C6H18BGaO [P21/c] (at 2 GPa) was studied in r2SCAN+D3(BJ), where its harmonic mean of the directional hole effective masses equals 3.599 mₑ. zirconium orthosilicate [Pmmm] was studied in DFT (r2SCAN), where its harmonic mean of the directional hole effective masses equals 2.418 mₑ. Within AM05, RbKZnSe [F-43m] is found to have a harmonic mean of the directional hole effective masses of 0.589 mₑ, a G_Hill of 8.52 GPa, a Hill-averaged Young's modulus of 22.73 GPa, an elastic tensor component C11 of 27.74 GPa and an elastic tensor component C44 of 14.84 GPa. Ga2SnGeO7 [Cm] (same cell size and shape as In2SnGeO7) was studied in DFT (r2SCAN) (remark: doubtful), where its harmonic mean of the directional hole effective masses equals 1.875 mₑ. Within DFT (r2SCAN), CaInGaTe4 [I-4] is found to have a harmonic mean of the directional hole effective masses of 0.489 mₑ. Within mBJ, Ba2TlNbO6 [R-3] (under uniaxial strain of +0.8% in the [0001] direction) (remark: doubtful) is found to have a harmonic mean of the directional hole effective masses of 0.761 mₑ. Na2SiMoN4 [I-4] (biaxial ε∥ = +3%, (001) plane) was studied in vdW-DF-C09, where its harmonic mean of the directional hole effective masses equals 1.611 mₑ, its energy relative to the unstrained structure equals 7.910 meV atom⁻¹ and its mean in-plane stress (negative in compression) equals 3.135 GPa. Ge2H6Cl5SeTa [Cmc21] was studied in r2SCAN+D3(BJ), where its harmonic mean of the directional hole effective masses equals 5.359 mₑ. Within revTPSS, titanium orthosilicate [I41/a] (under uniaxial strain of +3% in the [110] direction) (remark: doubtful) is found to have a harmonic mean of the directional hole effective masses of 1.346 mₑ. Hg3Zn3S2Se4 [Cm] was studied in DFT (r2SCAN), where its harmonic mean of the directional hole effective masses equals 0.181 mₑ. As measured, CsMnSb (P4/nmm) has an ordered moment of 4.31 μB (powder, for Mn, 10 K, neutron diffraction). Within vdW-DF-C09, CsMnSb [P4/nmm] is found to have a harmonic mean of the directional hole effective masses of 0.857 mₑ and a largest atomic spin magnetic moment of 4.050 μB. sulphur [C2/c] was studied in rev-vdW-DF2, where its harmonic mean of the directional hole effective masses equals 3.316 mₑ. Within DFT-PBEsol, SrN6 [P21/m] (remark: doubtful) is found to have a harmonic mean of the directional hole effective masses of 3.267 mₑ. C7H6N4O [P-1] was studied in rVV10 (remark: doubtful), where its harmonic mean of the directional hole effective masses equals 4.353 mₑ. Within MS2, SrAlGeH [P3m1] (biaxial ε∥ = -1%, (10-10) plane) is found to have a harmonic mean of the directional hole effective masses of 1.132 mₑ, an energy relative to the unstrained structure of 1.542 meV atom⁻¹ and a mean in-plane stress (negative in compression) of -1.130 GPa. When MnI2 (CdI2 type, P-3m1) is measured, the ordered moment is 4.6 μB (for Mn, helimagnetic phase). manganese iodide [C2/m] was studied in r2SCAN+rVV10, where its harmonic mean of the directional hole effective masses equals 0.707 mₑ and its largest atomic spin magnetic moment equals 4.618 μB.